Computed values

formula	space group	case	measured	method	remark	result
In2AlBN4	I-4	-	-	DD-RSH-CAM	-	calculated lowest direct bandgap 2.812 eV
SrPt<sub>2</sub>Au<sub>3</sub>	P6/mmm, No. 191	-	-	DFT-HSE06	-	E<sub>form</sub> -0.47 eV atom⁻¹
VZrCN	P4/nmm, No. 129	-	-	MACE-MPA-0 (machine-learned potential)	-	C44 90.03 GPa; ν<sub>VRH</sub> 0.294; isotropic aggregate V<sub>P</sub> 8.187 km/s; speed of sound (shear waves, polycrystal) 4.424 km/s; elastic-constant Debye temperature T<sub>D</sub> 661.7 K
Mo2W5	R-3m	-	-	HISS	-	calculated bandgap 0.00 eV
Zr<sub>2</sub>CrFe<sub>3</sub>	R-3m, No. 166	-	-	DFT-HSE06	not the ground state; doubtful; without LO-TO splitting	ω<sub>max</sub>(Γ) 328 cm^-1
InGa3AsSb3	Cm	-	-	vdW-DF-cx	doubtful: it includes the strain energy of another functional's geometry	E<sub>form</sub> 0.01 eV atom⁻¹
1T-SnSe<sub>2</sub>	P-3m1, No. 164	(0001) plane strained biaxially by -1.5%	unstrained SnSe2 (P-3m1): thermal conductivity 6.9 W/(m K) (single crystal, in the basal plane, 300 K, laser flash), thermal conductivity 0.9 W/(m K) (single crystal, along c, 300 K, laser flash)	rev-vdW-DF2	-	lowest optical phonon frequency at Γ (imaginary shown as negative) 118.1 cm^-1; directionally averaged lattice thermal conductivity κ<sub>L</sub> at 300 K 5.880 W/(m·K); lattice thermal conductivity perpendicular to the c axis at 300 K 8.378 W/(m·K); c-axis lattice thermal conductivity at 300 K 0.885 W/(m·K); orientation-averaged phonon thermal conductivity at 300 K for isotopically pure material 5.987 W/(m·K)
Cd<sub>2</sub>SiO<sub>4</sub>	C2/m, No. 12	-	-	DFT (LDA)	-	volume per atom 10.6 Å³ per atom
Ca4GaSn	P4/mmm	-	-	DFT-PBEsol	-	lowest optical phonon frequency at Γ (imaginary shown as negative) 74.56 cm^-1
anti-CdI2-type Ti2O	P-3m1	+1.5% shear strain between [11-20] and [1-100]	-	PET-OMat-S (machine-learned potential)	-	lowest optical phonon frequency at Γ (imaginary shown as negative) 145.7 cm^-1
Zn<sub>2</sub>SSe	I-42d, No. 122	-	-	DFT-HSE06	-	E<sub>form</sub> -0.92 eV atom⁻¹
solid hydrogen peroxide (HO)	P41212	at 8 GPa	HO (P41212) at ambient pressure: volume 8.24 Å³/atom (diffraction)	rVV10	-	volume per atom 6.4 Å³ per atom
Ca3Ga2As4	C2/c	-	-	DFT-PBEsol	-	direction-averaged hole mass m<sub>h</sub> (harmonic mean) 0.182 mₑ; shear modulus (VRH average) 29.36 GPa; isotropic Young's modulus in the Voigt–Reuss–Hill (VRH) scheme 73.99 GPa; maximum phonon frequency at Γ (simulation cell) 262.7 cm^-1; ν<sub>VRH</sub> 0.260; isotropic aggregate V<sub>P</sub> 4.558 km/s
In<sub>6</sub>P<sub>3</sub>AsSb<sub>2</sub>	P3m1, No. 156	-	-	SG4	-	volume per atom 28.7 Å³ per atom
ThCdNAs	R-3m, No. 166	+1.5% strain along the [11-20] axis, no transverse cell relaxation	-	SevenNet-0+D3(BJ) (machine-learned potential)	-	lowest optical phonon frequency at Γ (imaginary shown as negative) 54.30 cm^-1
PdSn<sub>2</sub>	Fm-3m, No. 225	-3% [001] uniaxial strain	-	PET-OMAD-S (machine-learned potential)	without LO-TO splitting	ω<sub>max</sub>(Γ) 146 cm^-1